Calculated properties

Rb2Cd2F4BrCl (I4mm), at a pressure of 0.5 GPa | MACE-MPA-0+D3(BJ) (machine-learned potential) | volume 24.0 Å³/atom
hexagonal Pd2Ge (P-62m) | LAK | volume 16.0 Å³/atom
KAuS2 (P4/mbm) | PBEsol | volume 24.2 Å³/atom
IrCo2Ga3 (P4/mmm) | r2SCAN | volume 12.4 Å³/atom
caesium hexachloroniobate(V) (R-3), at a pressure of 8 GPa | HSE06 | volume 22.9 Å³/atom
scheelite-type barium molybdate(VI) | PET-MAD-S 1.6 (machine-learned potential) | volume 16.8 Å³/atom; vs experimental value: volume = 16.67 Å³/atom (298 K, diffraction)
SrCuBi (P63/mmc) | optB88-vdW | volume 27.9 Å³/atom
SnSTe (P63mc) | LDA | volume 24.7 Å³/atom
Al3BP3As (Pmm2), -1% equibiaxial strain in (001) | r2SCAN | volume 18.4 Å³/atom
InAu2Sb (Pmmm) | LDA | volume 22.0 Å³/atom
PdPt7Si4 (I-42m) | PBEsol | volume 15.3 Å³/atom
Ga3Al2N4P (Cm), +1% biaxial strain in the (010) plane | HISS | volume 12.4 Å³/atom
Cu3Sc3SiSe8 (P-4), -3.6% biaxial strain in the (001) plane | PET-OMAD-S (machine-learned potential) | volume 23.4 Å³/atom
InGaO3 (Cmc21), -1.5% uniaxial strain along [100] | rVV10 | volume 12.9 Å³/atom; vs experimental value: unstrained InGaO3 (P63/mmc): volume = 11.42 Å³/atom (diffraction)
ordered PbGe0.25Sn0.75 (Amm2), -0.8% equibiaxial strain in (010) | r2SCAN+SOC | volume 36.5 Å³/atom
GaAlIn2N4 (Pc) | r2SCAN+D3(BJ)-ATM | volume 12.9 Å³/atom
Co2Fe (C2/c) | EAM (force field) | volume 11.2 Å³/atom
TaNi2Cu (P4/mmm) | r2SCAN | volume 12.6 Å³/atom
LaRuAsO (P4/nmm) | PBEsol | volume 17.6 Å³/atom
CsNaAuBi (Ama2) | r2SCAN | volume 39.1 Å³/atom
LuInV2O8 (I-4m2) | CHGNet 0.3.0 (machine-learned potential) | volume 13.0 Å³/atom
ZnZr3 (Pmm2) | PET-OMat-S (machine-learned potential) | volume 21.1 Å³/atom
Zr2ZnC (R-3m) | PET-MAD-S 1.6 (machine-learned potential) | volume 16.9 Å³/atom
SrGa (C2/m) | PET-OMAD-S (machine-learned potential) | volume 33.7 Å³/atom